First-principles data

| Compound | Space group | Case | Functional | Remark | Result | lab value |
|---|---|---|---|---|---|---|
| RbCs$_{3}$O$_{2}$ | P$\bar{3}$m1 | - | r2SCAN+rVV10 | - | magnetic moment per atom 0.00 μB/atom | - |
| W$_{2}$GdLiO$_{8}$ | P2/c | - | hybrid DFT (HSE06) | - | ΔE$_{f}$ -2.54 eV/atom | - |
| ReSrO$_{2}$F$_{2}$ | Pc | - | a study of an altermagnet's splitting in HSE06 (with r2SCAN's k-mesh correction) | from a coarse k-mesh | mean AM spin splitting at the HSE06 level 0.012 eV | - |
| MgMn2S3 | P63/mcm | - | DFT (r2SCAN) | - | volume 17.4 Å³/atom | - |
| NaLiTe | Pnma | - | r2SCAN+rVV10 | - | ΔE$_{f}$ -1.17 eV/atom | - |
| Pt$_{3}$SrB | Fd$\bar{3}$m | no spin | DFT (r2SCAN) | - | mass per unit volume 12.06 g/cm^3; cohesive energy of the solid 5.41 eV/atom; DOS(E$_{F}$) 0.38 per eV per atom | - |
| BaYMn2O5 | P4/mmm | - | DFT (r2SCAN) | - | mass per unit volume 5.98 g/cm^3; E$_{compound}$ − E$_{competing}$ phases -28 meV/atom; cohesive energy of the solid 5.80 eV/atom; DOS(E$_{F}$) 0.08 per eV per atom | - |
| Be$_{3}$Ti$_{2}$Ge | R$\bar{3}$m | - | DFT (r2SCAN) | - | magnetic moment per atom 0.00 μB/atom | - |
| barite-type MnBaO$_{4}$ | - | - | DFT (r2SCAN) | - | ΔE$_{f}$ -2.21 eV/atom | formation enthalpy = -282 kcal/mol |
| CaCs$_{2}$Br$_{4}$ | I4/mmm | - | r2SCAN+rVV10 | - | mass per unit volume 3.68 g/cm^3; E$_{compound}$ − E$_{competing}$ phases 8 meV/atom; cohesive energy of the solid 3.58 eV/atom | - |
| NbTaLi | Cmme | - | DFT (r2SCAN) | - | magnetic moment per atom 0.00 μB/atom | - |
| dolomite-type MgCdC$_{2}$O$_{6}$ | R$\bar{3}$ | - | r2SCANh | - | magnetic moment per atom 0.00 μB/atom | - |
| EuCdSb2 | I4/mmm | - | r2SCAN+rVV10 | - | ΔE$_{f}$ -0.72 eV/atom | - |
| Mn$_{3}$Rb$_{2}$Cl$_{8}$ | P$\bar{3}$m1 | - | r2SCAN+rVV10 | - | calculated band-gap energy 3.69 eV | - |
| PdCo$_{7}$ | P4/mmm | - | DFT (r2SCAN) | - | ΔE$_{f}$ 0.02 eV/atom | - |
| LiF | Fm$\bar{3}$m | compare: elements | DFT (LDA) | - | volume V calculated within the local density approximation (LDA) 7.46 Å³/atom; LDA formation energy -3.180 eV/atom | volume = 8.17 Å³/atom (diffraction), formation enthalpy = -146.3 kcal/mol, or -3.172 eV/atom (rock-salt) |